{"compound": "(112̄0)-oriented PbZnSSe surface", "space_group": "No. 156", "system": "7.9 Å film", "method": "DFT-HSE06", "remark": "doubtful: the cells may differ in a second way, such as a distortion that only some of them made, so their differences needn't come from the stated change", "calculated smallest direct gap [eV]": 2.310}
{"compound": "SnBiSbTe₄", "space_group": "No. 160", "system": "two-dimensional structure, 2 layers", "method": "PBE+rVV10L", "calculated smallest direct gap [eV]": 0.444}
{"compound": "(100)-oriented Ag₂InGaSe₄ surface", "space_group": "No. 82", "system": "9.0 Å film", "method": "HSE06@PBE", "calculated smallest direct gap [eV]": 1.629, "expt.": "bulk AgGa0.5In0.5Se2 (alloy, I-42d): band gap 1.4 eV (optical transmission edge)"}
{"compound": "(112̄0)-oriented InY₂AlN₄ surface", "space_group": "No. 156", "system": "5.4 Å film", "method": "HSE06@PBE", "calculated smallest direct gap [eV]": 1.969}
{"compound": "β-GaSe", "space_group": "No. 194", "system": "two-dimensional structure, 4 layers", "method": "HSE06@PBE", "calculated smallest direct gap [eV]": 1.847, "expt.": "bulk GaSe (P63/mmc): smallest direct gap 1.97 eV (powder, diffuse reflectance)"}
{"compound": "Ge3SSeTe", "space_group": "P3m1", "system": "(11-20) surface, 6.0 Å film", "method": "DFT-HSE06", "remark": "doubtful: the cells may differ in a second way, such as a distortion that only some of them made, so their differences needn't come from the stated change", "calculated smallest direct gap [eV]": 0.931}
{"compound": "ZnO", "space_group": "P42/mnm", "system": "(100) surface, 5.5 Å film", "method": "DFT-PBEsol", "calculated smallest direct gap [eV]": 1.375, "expt.": "bulk ZnO (P63mc): band gap 3.44 eV"}
{"compound": "ordered W₀.₅Mo₀.₅O₃", "space_group": "No. 6", "method": "HSE06@PBE", "calculated smallest direct gap [eV]": 3.903}
{"compound": "fluorite-type SrF₂", "method": "DFT-PBE", "calculated smallest direct gap [eV]": 6.864}
{"compound": "(100)-oriented CsPbBr₃ surface", "space_group": "No. 140", "system": "16.2 Å film", "method": "DFT-PBEsol", "calculated smallest direct gap [eV]": 2.086}
{"compound": "BN", "space_group": "P-6m2", "system": "sheet, 1 layer", "method": "DFT (LDA)", "calculated smallest direct gap [eV]": 4.456, "expt.": "BN (hexagonal (layered), P63/mmc): smallest direct gap 6.42 eV (film, 300 K, photocurrent excitation spectroscopy)"}
{"compound": "Sn2GeSiO8", "space_group": "Cmm2", "method": "SCAN", "calculated smallest direct gap [eV]": 2.053}
{"compound": "PbSn₃O₄", "space_group": "No. 25", "method": "DFT-HSE06", "calculated smallest direct gap [eV]": 2.537}
{"compound": "Ag2Se", "space_group": "Cmcm", "system": "(100) surface, 4.6 Å film", "method": "HSE06@PBE", "calculated smallest direct gap [eV]": 2.859, "expt.": "bulk Ag2Se (P212121): band gap 0.07 eV (approximate)"}
{"compound": "ilmenite NaNbO₃", "method": "HSE03", "calculated smallest direct gap [eV]": 5.349, "expt.": "NaNbO3 (Pbcm): smallest direct gap 4.45 eV (295 K, spectroscopic ellipsometry)"}
{"compound": "(112̄0)-oriented Ga₂AlP₂Sb surface", "space_group": "No. 156", "system": "8.1 Å film", "method": "DFT-HSE06", "calculated smallest direct gap [eV]": 1.945}